Compound & Symmetry & Theory & Remark & Formation energy [eV/atom] & measured \\
\hline
WTe2 & Pmn2_1 & revTPSS & - & -0.12 & formation enthalpy -38 kJ/mol, or -0.131 eV/atom (single crystal, 298.15 K, fluorine combustion calorimetry) \\
1T-ZrS2 & P-3m1 & MACE-MPA-0 (a learned potential that was trained on PBE), at its own relaxed structure and not DFT's & - & -1.51 & formation enthalpy -577.39 kJ/mol (α, 298 K) \\
rhombohedral SbI3 & R-3 & optB88-vdW & - & -0.34 & formation enthalpy -95.4 kJ/mol (298 K) \\
rock-salt ThS & - & LAK & - & -1.94 & formation enthalpy -94.5 kcal/mol (single crystal, 298 K) \\
SbO2 & Pna2_1 & revPBE+D3 & - & -1.32 & formation enthalpy -214 kcal/mol for Sb2O4, or -1.55 eV/atom (orthorhombic, 298 K) \\
LaAgSb2 & P4/nmm & revPBE+D3 & - & -0.78 & - \\
β-BeI2 & - & r2SCAN+D3 & - & -0.64 & BeI2 (phase not stated): formation enthalpy -192.46 kJ/mol \\
Ti2Ag & I4/mmm & LAK & - & 0.06 & formation enthalpy -6.901 kJ/mol, or -0.02384 eV/atom (powder, direct synthesis calorimetry) \\
yttrium gallium garnet (Y3Ga5O12) & - & LDA & - & -2.91 & - \\
K3B6O10Br & R3m & GGA-PBEsol & - & -2.42 & - \\
ZrSnS3 & Pnma & vdW-DF3-opt2 & - & -1.21 & - \\
famatinite-type Cu3SbSe4 & - & GGA-PBEsol & - & -0.15 & formation enthalpy -178 kJ/mol (at 298 K, by electromotive force measurements) \\
NH4Cl phase III & - & vdW-DF3-opt2 & - & -0.67 & NH4Cl (solid, Pm-3m): formation enthalpy -0.5431 eV/atom (298 K) \\
α-Mn2SiO4 & - & SCAN & - & -2.39 & formation enthalpy -1730.5 kJ/mol (298 K) \\
pyrite-type NiS2 & Pa-3 & LAK & - & -0.50 & formation enthalpy -133.89 kJ/mol (298 K) \\
CaTa2O6 & Pnma & r2SCANh & - & -3.30 & - \\
spinel MnFe2O4 & Fd-3m & BEEF-vdW & - & -1.43 & formation enthalpy -1228.8 kJ/mol, or -1.8194 eV/atom (cubic, 298 K) \\
Sr2SnSe5 & P2_12_12 & r2SCAN+D3 & - & -1.40 & - \\
Bi3(TeO6)(BO3) & P6_3 & optB88-vdW & - & -1.61 & - \\
LiGdF4 & I4_1/a & GGA-PBE & - & -3.71 & - \\
powellite (CaMoO4) & - & r²SCAN & - & -2.75 & formation enthalpy -1546 kJ/mol, or -2.6705 eV/atom (tetragonal, 298 K) \\
gamma-CsPbI3 & Pnma & r2SCAN, corrected for spin-orbit coupling & - & -1.14 & formation enthalpy -538.9 kJ/mol, or -1.117 eV/atom (solution calorimetry in DMSO) \\
TiMn2 & P6_3/mmc & LAK & - & -0.04 & formation enthalpy -86.75 kJ/mol (298 K, drop calorimetry) \\
triclinic CuWO4 & P-1 & HSE06+D3 & - & -1.60 & formation enthalpy -1105 kJ/mol (298 K) \\
Sr-åkermanite (Sr2MgSi2O7) & P-42_1m & rev-vdW-DF2 & - & -3.14 & formation enthalpy -3.3309 eV/atom (298 K) \\
Cs3Sb2Br9 & P-3m1 & r²SCAN & - & -1.35 & - \\
Bi3O4Cl & C2/c & r2SCAN0 & - & -1.27 & - \\
zinc-blende CuCl & F-43m & HSEsol & - & -0.66 & formation enthalpy -137.5 kJ/mol \\
ε-TeI4 & - & rev-vdW-DF2 & - & -0.10 & TeI4 (phase not stated): formation enthalpy -42 kJ/mol (298 K, e.m.f. of galvanic cells) \\
sphalerite-type CdSe & - & BEEF-vdW & - & -0.63 & CdSe (α, P63mc): formation enthalpy -147.1 kJ/mol (298.15 K, third-law evaluation, Knudsen effusion vapour pressure) \\
LaNiC2 & Amm2 & RPBE & - & -0.23 & - \\
K2Si2O5 & Cc & BLYP & it relaxed far from the starting structure & -2.60 & formation enthalpy -2508.7 kJ/mol (monoclinic, 298 K) \\